DFT results

PtCu2Er2Ba3O10 (space group C2/m, No. 12)
functional: r2SCAN+U
mean atomic volume: 14.2 Å³ per atom

Ti3Al (space group Pmmn)
functional: r2SCAN
bulk elastic modulus: 108 GPa
experimental value: Ti3Al (P63/mmc): bulk modulus 113 GPa

Cu(NO3)2 (space group Pmn21)
functional: r2SCAN
magnetization M: 0.00 Bohr magnetons per atom

V-Cr compound V5Cr4 (space group I4/mmm, No. 139)
functional: r2SCAN
PDOS(EF) of vanadium 3d orbitals per eV per atom of V: 0.89
PDOS(EF) of chromium 3d orbitals per eV per atom of Cr: 0.59